Simulation summary

HSE06 run on RhCaN (space group #131) (remark: without LO-TO splitting) finished: ω_max(Γ) = 873 cm-1
r2SCAN run on In4P3As (space group #160) finished: cell length a = 4.211 Å, cell parameter along the c axis = 41.29 Å, mass density = 4.926 g/cc, mean nearest-neighbour distance = 2.567 Å
PBEsol run on Zn3La2 (space group #164) (remark: doubtful: two programs disagree under PBEsol) finished: stiffness matrix element C33 = 57.32 GPa, Poisson's ratio (Voigt–Reuss–Hill average) = 0.204, aggregate compressional wave velocity V_P = 3.369 km/s, transverse acoustic velocity v_T in polycrystalline form = 2.054 km/s, Debye temperature from elastic constants = 242.3 K
r²SCAN0 run on gallium arsenide (GaAs) (space group #136) finished: calculated band gap E_g = 2.19 eV [observed: GaAs (sphalerite, F-43m): band gap = 1.43 eV (at Γ)]
HSE12s run on full-Heusler AlCo2Mn finished: calculated band gap E_g = 0.00 eV
r2SCAN run on BaCaAu2P2 (space group P-3m1) finished: mass density = 7.577 g/cc, mean nearest-neighbour distance = 2.761 Å, cell length a = 4.345 Å, cell parameter along the c axis = 8.490 Å, ⟨d⟩ from the Au site to its 3 NNs = 2.510 Å
sX-LDA run on B3PAsSb (space group #156), -1.6% uniaxial strain parallel to [0001] finished: calculated lowest direct band-gap energy E_dir = 1.802 eV
PBEsol run on cadmoselite (cadmium selenide), P = 6 GPa finished: Voigt–Reuss–Hill shear modulus = 8.99 GPa, Young's modulus E in the Hill approximation = 25.98 GPa, stiffness matrix element C11 = 90.11 GPa, stiffness matrix element C12 = 77.46 GPa, stiffness matrix element C13 = 67.72 GPa [observed: CdSe (P63mc) at ambient pressure: shear modulus = 15.3 GPa, Young's modulus = 50 GPa; CdSe (hexagonal, P63mc) at ambient pressure: C11 = 70.46 GPa (single crystal, 298 K); CdSe (hexagonal, point group 6mm, P63mc) at ambient pressure: C13 = 39.3 GPa (single crystal); CdSe (wurtzite, P63mc) at ambient pressure: C12 = 46.1 GPa]
SevenNet-0 (machine-learned potential) run on AlIn5As6 (space group #146) finished: Voigt–Reuss–Hill shear modulus = 19.60 GPa, Young's modulus E in the Hill approximation = 51.49 GPa, stiffness matrix element C11 = 72.59 GPa, stiffness matrix element C12 = 34.66 GPa, stiffness matrix element C13 = 30.51 GPa, stiffness matrix element C33 = 77.84 GPa
PET-OMat-S (machine-learned potential) run on Sn2Al2Se3S (space group #42), -4.5% uniaxial deformation along [010], cell otherwise fixed finished: total energy per atom referenced to zero strain = 9.857 meV per atom, uniaxial stress (+ tensile, − compressive) = -2.790 GPa
GW (G0W0 from HSE06) run on Zr2SiGeO8 (space group #119), (110) in-plane biaxial strain of -1% finished: calculated lowest direct band-gap energy E_dir = 7.636 eV
vdW-DF2 run on indium tantalate (InTaO4) (space group #216) finished: heat of formation = -2.33 eV atom⁻¹
GFN1-xTB (tight binding) run on spinel zinc gallate (remark: without LO-TO splitting) finished: ω_max(Γ) = 508 cm-1 [observed: highest zone-centre phonon = 714 cm⁻¹ (Raman)]
r2SCAN run on CdPb4Se2Te3 (space group #160) finished: volume = 31.2 Å³ per atom
LDA run on Mo2TaTi (space group #225) finished: stiffness matrix element C44 = 38.34 GPa, Poisson's ratio (Voigt–Reuss–Hill average) = 0.394, aggregate compressional wave velocity V_P = 5.092 km/s, transverse acoustic velocity v_T in polycrystalline form = 2.128 km/s, Debye temperature from elastic constants = 288.0 K
MACE-MPA-0 (machine-learned potential) run on ZnMgTi2Lu4N2 (space group #139), in the Sc4Ti2MgZnN2 lattice (remark: without LO-TO splitting) finished: ω_max(Γ) = 547 cm-1